| Compound | Symmetry | System | Functional | Volume per atom [A^3/atom] | experiment |
|---|---|---|---|---|---|
| manganese monotelluride (MnTe) | Cmcm | - | PBEsol | 21 | MnTe (P63/mmc): volume = 25.20 Å³/atom (diffraction) |
| SrMg3 | P63/mmc | +2.25% biaxial strain in the (0001) plane | PBEsol | 30 | - |
| CsTi2P2 | I4/mmm | - | PBE | 27 | - |
| TiSn3Se8 | P2/m | (100) in-plane biaxial strain of +1.5% | r2SCAN+D3(BJ) | 26 | - |
| AlBN2 | Amm2 | - | rev-vdW-DF2 | 10 | - |
| HfGeSiO6 | P2 | - | PBEsol | 18 | - |
| Pb3Sn2ZnTe6 | P4mm | - | PBEsol | 31 | - |
| InScO3 | R3c | - | MACE-MPA-0 (machine-learned potential) | 13 | - |
| TiNbN2 | P2/m | (001) in-plane biaxial strain of +1.6% | LDA | 10 | - |
| In3GaP4 | P3m1 | +1% [1-100] uniaxial strain | r2SCAN | 24 | - |
| carborundum (SiC) | Pmma | - | PBEsol | 11 | SiC (R3m): volume = 10.33 Å³/atom (diffraction) |
| Lu2YAlO6 | I4/m | - | SevenNet-0 (machine-learned potential) | 12 | - |